Simulation summary

crystal	space group	theory	result	measured
Li3Ag3Sn2	Pmm2	LDA (VWN)	density of states within about 0.2 eV of the Fermi energy 0.252 states/eV per atom	-
L10 NiPt	-	DFT (PBEsol)	density of states within about 0.2 eV of the Fermi energy 1.531 states/eV per atom; average Fermi velocity 3.215 10⁵ m/s; spin polarization ratio near the Fermi energy -40.94 %; highest spin moment of any atom 0.645 μ_B; free-carrier plasma energy averaged over all directions 7.035 eV; basal-plane Drude plasma energy ħω_p 7.149 eV	Ni0.5Pt0.5 (alloy, Fm-3m): ordered moment 0.28 μB (for Ni, magnetic diffuse neutron scattering)